DFT results

| formula | symmetry | system | measured | theory | remark | result |
|---|---|---|---|---|---|---|
| Lu₂H₂ClI₃ | P3m1 | - | - | rVV10 | - | bulk modulus B_0 31 GPa |
| ordered ZnTe₀.₂Se₀.₈ | Immm | - | - | MACE-MPA-0 (machine-learned potential) | - | volume 20.2 Å3/atom |
| TaLaCa₂O₆ | C2/m | [100], [010] shear strain component = +3.38% | - | DD-r2SCANH+SOC | - | calculated bandgap 5.96 eV |
| LiYSe2 | I41/amd | - | - | HSE06 hybrid DFT | - | crystal density 4.543 g/cm^3; average distance from each atom to its closest neighbor 2.831 Å; a-axis lattice constant 5.661 Å; c-axis lattice parameter 11.58 Å; average distance from the Se site to its 6 nearest neighbors 2.852 Å |
| scandium dioxide | C2/m | +3% uniaxial strain parallel to [100] | - | PET-OMat-S+D3(BJ) (machine-learned potential) | - | volume 10.7 Å3/atom |
| RuAsTe | P2₁/c | [100], [010] shear strain component = +5.4% | - | HSE06 hybrid DFT | - | min. optical phonon freq. at Γ (imag. as negative) 103.1 cm-1 |
| In4GaAsSb4 | R3m | at 1.5 GPa | - | r2SCAN meta-GGA | - | min. optical phonon freq. at Γ (imag. as negative) 26.71 cm-1 |
| TiMoAu | P4/nmm | on the lattice of TiNbAu | - | r2SCAN meta-GGA | - | average distance from each atom to its closest neighbor 2.769 Å; average distance from the Mo site to its 14 nearest neighbors 2.998 Å |
| ZrIrAuZn | I-4m2 | - | - | DFT (PBEsol) | - | bulk modulus B_0 189 GPa |
| AlRhSr₂ | R3m | - | - | r2SCAN meta-GGA | - | ρ_0 × λ (∥ c) 24.66 10⁻¹⁶ Ω m² |
| scandium digermanide | Cmcm | biaxial ε_∥ = -1%, (001) plane | - | PET-OMat-S (machine-learned potential) | - | energy difference ΔE with respect to the unstrained lattice 1.794 meV atom⁻¹; average in-plane stress (tensile positive) -1.495 GPa |
| BaPdZnIn | R3m | - | - | DFT-LDA | - | min. optical phonon freq. at Γ (imag. as negative) 68.35 cm-1 |
| Sn₃AlLu₂O₆ | C2/m | - | - | r2SCAN meta-GGA | without LO-TO splitting | highest-frequency Γ mode without LO–TO splitting 596 cm-1 |
| BaAg2Ga2 | I4/mmm | - | - | r2SCAN+SOC | - | volume 23.4 Å3/atom |
| ScSr₂O₃Cl | P4/nmm | - | a = 4.081, c = 14.111 Å (single crystal, X-ray diffraction) | r2SCAN meta-GGA | - | a-axis lattice constant 4.080 Å; c-axis lattice parameter 14.12 Å; crystal density 4.290 g/cm^3; average distance from each atom to its closest neighbor 2.289 Å; min. Cl–1NN distance 2.980 Å; longest center-to-vertex distance in the Cl coordination polyhedron 3.583 Å |
| barium thiosilicate | Ama2 | - | - | HSE06 hybrid DFT | - | volume 28.7 Å3/atom |
| SnSrK₂S₄ | I4̄2m | biaxial ε_∥ = -4.5%, (001) plane | - | r2SCAN meta-GGA | - | min. optical phonon freq. at Γ (imag. as negative) 75.45 cm-1; mean high-frequency relative permittivity 4.478; static refractive index n(0) averaged over directions 2.116; double refraction (n_e − n_o) 0.074 |
| YLu₅O₉ | P3m1 | at the lattice parameters of La₅YO₉ | - | r2SCAN+rVV10 | - | calculated E_g^dir 3.426 eV |
| CdRh₅ | P4/mmm | +1.2% uniaxial strain parallel to [110] | - | HSE06 hybrid DFT | - | density of states within about 0.2 eV of the Fermi energy 0.856 states/eV per atom; energy difference ΔE with respect to the unstrained lattice 1.529 meV atom⁻¹; σ_uniaxial (tensile > 0) 2.902 GPa |
| Sn₂RuMgO₆ | C2/m | - | - | MACE-MPA-0 (machine-learned potential) | - | min. optical phonon freq. at Γ (imag. as negative) -135.0 cm-1 |
| YCd2PO6 | R-3 | - | - | HISS | - | calculated E_g^dir 4.755 eV; harmonic average of the effective mass of holes over crystal directions 2.928 m_e; Hill shear modulus 93.98 GPa; Young's modulus E in the Hill approximation 245.0 GPa; Poisson's ratio (Voigt–Reuss–Hill average) 0.303; v_L (polycrystal) 7.071 km s⁻¹ |
| Cu₂SrBa₃O₄Se₂ | I4mm | - | - | DFT-LDA | doubtful: it includes the strain energy of another functional's geometry | alloy formation enthalpy from the P4/mmm parent compounds Ba₂CuO₂Se and Sr₂CuO₂Se 5.252 meV atom⁻¹ |
| Li₆PO₅I | F4̄3m | - | - | SevenNet-l3i5 (machine-learned potential) | - | min. optical phonon freq. at Γ (imag. as negative) 114.7 cm-1 |
| Al₂BiLaO₆ | I4mm | - | - | PBEsol+D3(BJ) | doubtful: it includes the strain energy of another functional's geometry | formation enthalpy -2.90 eV per atom |